{"compound": "Cs₂F₆Hf", "space_group": "P3̄m1, No. 164", "method": "r2SCAN", "remark": "without LO-TO splitting", "ω_max(Γ) [cm-1]": 581}
{"compound": "BiISe", "space_group": "Pmmn, No. 59", "experiment": "BiISe (Pnma): highest zone-centre phonon 181 cm⁻¹ (film, Raman)", "method": "r2SCAN+rVV10", "remark": "without LO-TO splitting", "ω_max(Γ) [cm-1]": 148}
{"compound": "AsPZn", "space_group": "P2₁, No. 4", "method": "HSE06", "remark": "without LO-TO splitting", "ω_max(Γ) [cm-1]": 400}
{"compound": "LaBN2", "space_group": "R-3m", "method": "r2SCAN", "remark": "without LO-TO splitting", "ω_max(Γ) [cm-1]": 1702}
{"compound": "Li2YIO6", "space_group": "R-3", "method": "r2SCAN", "remark": "without LO-TO splitting", "ω_max(Γ) [cm-1]": 763}
{"compound": "BiCl₄Li", "space_group": "P2/c, No. 13", "method": "r2SCAN+rVV10", "remark": "without LO-TO splitting", "ω_max(Γ) [cm-1]": 281}
{"compound": "ISbSe", "space_group": "P3m1, No. 156", "experiment": "ISbSe (Pnma): highest zone-centre phonon 207 cm⁻¹ (film, Raman)", "method": "r2SCAN+rVV10", "remark": "without LO-TO splitting", "ω_max(Γ) [cm-1]": 198}
{"compound": "As₂HfRb₂", "space_group": "Ibam, No. 72", "method": "r2SCAN+rVV10", "remark": "without LO-TO splitting", "ω_max(Γ) [cm-1]": 240}